Computed values

Compound, Symmetry, Case, Functional, Remark, Result, measured
ordered Zr₀.₅Ti₀.₅O₂, Cmmm, sheared by +1.5% between the [100] and [010] axes, PBEsol, -, mean distance to the closest neighbouring atom 1.987 Å; minimum first-shell distance around Ti 1.957 Å; distance from Ti to its farthest first-shell neighbor 1.993 Å, -
monoclinic arsenic tritelluride, -, -, r²SCAN+D4, -, mean atomic volume 29.5 Å³/atom, "volume = 28.35 Å³/atom (300 K, diffraction)"
CoFe, Cmmm, -, PBEsol, -, density 8.760 g cm⁻³; mean distance to the closest neighbouring atom 2.410 Å; lattice parameter a 2.778 Å; b-axis lattice constant 3.976 Å; c-axis lattice parameter 3.940 Å; d_min(Co–any atom) 2.410 Å, "CoFe (wairauite, Pm-3m): density = 8.2 g/cm³"
MoReS₂Se₂, P6̄m2, -0.5% uniaxial deformation along [11̄00], PBE+D3(BJ), -, lattice parameter a 3.144 Å; c-axis lattice parameter 12.55 Å; density 7.773 g cm⁻³; mean distance to the closest neighbouring atom 2.466 Å; minimum first-shell distance around Mo 2.399 Å; distance from Mo to its farthest first-shell neighbor 2.403 Å, -
InBN₂, P4̄m2, -, PET-OMat-S+D3(BJ) (machine-learned potential), -, lowest zone-center optical phonon frequency (negative if imaginary) 242.8 cm⁻¹, -
ordered MoS₁.₅Se₀.₅, P3m1, -, PBE+D3(BJ), without LO-TO splitting, top zone-centre optical mode 463 cm⁻¹, -
ordered Hf₀.₂₅Ti₀.₇₅Si₂, C222, -3.6% (001) biaxial strain, PBE, -, distance from Si to its farthest first-shell neighbor 3.294 Å; strain perpendicular to the (001) plane 0.993 %, -
Al₂TaNbO₈, Cm, -2% (001) biaxial strain, PBE, -, mean atomic volume 12.1 Å³/atom, -
W₄GaS₈, F4̄3m, +1.5% (001) biaxial strain, vdW-DF2, "doubtful: the average over energy may be far from the value at the Fermi level itself, and can even change the other way", electronic DOS in a window of about ±0.4 eV centered on the Fermi energy 0.376 states/eV per atom, -
NaCd₄As₃, R3̄m, -, rVV10, -, electronic DOS in a window of about ±0.2 eV centered on the Fermi energy 0.042 states/eV per atom, -
ordered ZnSe₀.₅Te₀.₅, P3m1, +3% uniaxial deformation along [0001], PBE+D3(BJ), -, mean atomic volume 25.7 Å³/atom, -
Cu₂CdPb, Fm3̄m, -, PET-OMat-S (machine-learned potential), without LO-TO splitting, top zone-centre optical mode 110 cm⁻¹, -
LaRu2As2, I4/mmm, -, PBEsol, -, electronic DOS in a window of about ±0.2 eV centered on the Fermi energy 0.536 states/eV per atom, -
In₂GaAl₃N₆, P31m, -1.2% uniaxial deformation along [0001], MACE-MPA-0+D3(BJ) (machine-learned potential), -, mean atomic volume 12.1 Å³/atom, -
rutile nickel(II) fluoride, -, -, PBE, -, calculated minimum direct band gap 1.443 eV, band gap = 9.0 eV
Mg2Zn2Si4P3N5, P1, +2% uniaxial strain along [100], PBE, -, mean atomic volume 14.0 Å³/atom, -